compound	space group	case	theory	ionization potential [eV]	observed
orthorhombic diantimony triselenide (Sb2Se3)	Pnma, #62	two-dimensional crystal, 2L	r²SCAN+rVV10	5.14	Sb2Se3 (orthorhombic, Pbnm setting, Pnma): ionisation energy 5.13 eV ((100) face, XPS valence band edge and secondary electron cut-off)